According to HSE06@PBE, the orthorhombic AgTlTe (010) surface in #62 (9.9 Å slab) (remark: doubtful: the cells may differ in a second way, such as a distortion that only some of them made, so their differences needn't come from the stated change) has an electron affinity χ of 3.38 eV. At the r²SCAN level, hafnium-site tungsten in rhombohedral HfZr₃C₃N in #160 (substitution level 1/4) shows a DOS within ~0.4 eV of EF of 0.218 states/eV per atom. According to GGA-PBEsol, rock-salt PbTe in #225 has an a of 6.435 Å, a calculated density of 8.347 g cm⁻³, an avg. NN distance rNN of 3.217 Å and a minimum nearest-neighbour distance of 3.217 Å. Experimentally, it has a = 6.462 Å (298 K) and a density of 8242 kg/m³ (cubic, 300 K). According to GGA-PBEsol, a neutral silicon vacancy (next to 1 Ge and 3 Si) in trigonal GeSi₂ in #156 (24 atoms per supercell) has an average outward displacement of the defect's nearest neighbors of -0.205 Å and a largest atomic shift in the host crystal of 0.573 Å. According to r²SCAN, cubic CdF₂ has a mean atomic volume of 13.0 A^3/atom. When it is measured, the volume is 13.03 Å³/atom (diffraction). According to GGA-PBEsol, a neutral antimony vacancy in trigonal K₃TaSb₂O₉ in #164 (30-atom supercell, referenced to the pure elements) (remark: doubtful: it includes the strain energy of another functional's geometry) has a ΔEf of 13.16 eV. According to SevenNet-l3i5 (machine-learned potential), a neutral niobium vacancy in trigonal NbSi₂ in #153 (in the silicon-rich limit, using a cell of 27 atoms) has a ΔEf of 1.79 eV. According to revPBE+D3(BJ), Cs2PbSnI5Br in Pmmm has a mean atomic volume of 46.8 A^3/atom. At the MACE-MPA-0+D3(BJ) (machine-learned potential) level, orthorhombic Sc₂TaNbO₈ in #71 shows a heat of formation of -3.27 eV/atom. At the WC level, the L11 PtCu (10-10) surface in #166 (6.3 Å slab) shows a calculated VBM–CBM gap of 0.00 eV. At the GGA-PBE level, the (010) surface of YAlGe in Cmcm (15.5 Å film) (remark: doubtful) shows a DOS within ~0.2 eV of EF of 0.355 states/eV per atom. According to r²SCAN, LiZnP in F-43m has a longitudinal acoustic velocity (polycrystalline average) of 6.293 km/s, an aggregate shear-wave velocity VS of 3.937 km/s and a ΘD (elastic) of 518.1 K. At the GGA-PBEsol level, the orthorhombic RuIrGe₂ (010) surface in #31 (11.8 Å slab) shows an avg. NN distance rNN of 2.477 Å, a film thickness (nucleus to nucleus) of 10.84 Å and a minimum nearest-neighbour distance of 2.447 Å. At the r²SCAN level, monoclinic HfZrN₂O in #8 shows a mean separation ⟨d⟩ between oxygen and its 4 closest neighbors of 2.288 Å. At the GGA-PBEsol level, a neutral lanthanum vacancy in monoclinic LaPt₃Si in #6 (30 atoms per supercell) shows a DOS within ~0.4 eV of EF of 0.392 states/eV per atom. According to PBEsol+U, Ti2CO2 in I-4m2 has a calculated largest gap near EF of 1.088 eV and a calculated HOMO-LUMO energy gap ΔEHL of 1.088 eV. At the GGA-PBE level, monoclinic MgGeO₃ in #12 shows a calculated VBM–CBM gap of 2.32 eV. Measurements on MgGeO3 (Pbca) find an optical gap of 5.68 eV (polycrystal, 295 K, diffuse reflectance). According to GGA-PBE, the monoclinic CuAl₃ (010) surface in #12 (8.3 Å slab) (remark: doubtful) has a DOS within ~0.2 eV of EF of 0.349 states/eV per atom. At the DFT-LDA level, the trigonal Ba₂TiNbS₆ (10-10) surface in #164 (11.5 Å slab) shows a surface energy σ of 0.38 J/m². At the GGA-PBEsol level, the (11-20) surface of GaAl2Sb3 in P3m1 (10.9 Å film) shows a surface energy σ of 0.61 J/m². At the r²SCAN level, the (0001) surface of Te in P3121 (10.0 Å film) shows a work function of 4.65 eV. In the lab, Te (hexagonal, P3121) shows a work function of 4.95 eV. At the PW91 level, the orthorhombic Mo₂Fe (001) surface in #69 (12.9 Å slab) shows a DOS within ~0.2 eV of EF of 0.871 states/eV per atom, a near-EF spin polarization of 8.36 % and a maximum local spin moment of 2.317 Bohr magnetons. According to AM05, Fe substituting for Ni in TiNiSi2 in Pmmm (1 in 8) has a DOS within ~0.4 eV of EF of 0.547 states/eV per atom. According to GGA-PBEsol, the orthorhombic ordered TiGa₀.₅Al₀.₅ (110) surface in #47 (9.2 Å slab) has an avg. NN distance rNN of 2.742 Å, a film thickness (nucleus to nucleus) of 7.050 Å and a minimum nearest-neighbour distance of 2.725 Å. According to DFT-LDA, the orthorhombic ordered W₀.₅Mo₀.₅N (110) surface in #25 (9.1 Å slab) has a DOS within ~0.2 eV of EF of 0.665 states/eV per atom. At the GGA-PBEsol level, tetragonal BVS₄ in #82 shows an a of 5.045 Å, a c of 9.106 Å, a calculated density of 2.723 g cm⁻³, an avg. NN distance rNN of 1.965 Å and a minimum nearest-neighbour distance of 1.926 Å. At the SevenNet-l3i5 (machine-learned potential) level, monoclinic Mo₆C₅ in #12 shows a heat of formation of -0.02 eV/atom. At the GGA-PBE level, oxygen-site nitrogen (site 2 of 4) in monoclinic YTaO₄ in #4 (substitution level 1/16) shows an a of 5.189 Å, a cell parameter along the b axis of 5.238 Å, a c of 5.478 Å, an average distance from the impurity site to the 2 nearest atoms of 2.079 Å and a change in average atomic volume of 1.104 %. At the WC level, tetragonal CoPtNi in #129 shows a DOS within ~0.4 eV of EF of 1.240 states/eV per atom, a near-EF spin polarization of -53.15 % and a maximum local spin moment of 1.738 Bohr magnetons. According to PBE+D3(BJ), a 2D sheet of rhombohedral ordered InSe₀.₅S₀.₅ in #160 (2 layers thick) (remark: doubtful) has an IP of 6.04 eV. According to GGA-PBEsol, monoclinic TaNbWVO₈ in #6 (remark: doubtful: it includes the strain energy of another functional's geometry) has an excess enthalpy over a mechanical mixture of P2/m Nb₂WVO₈ and P2/m Ta₂WVO₈ of 9.268 meV atom⁻¹. According to PBE+D3(BJ), MoReS4 in Pmmn has a calculated VBM–CBM gap of 0.00 eV.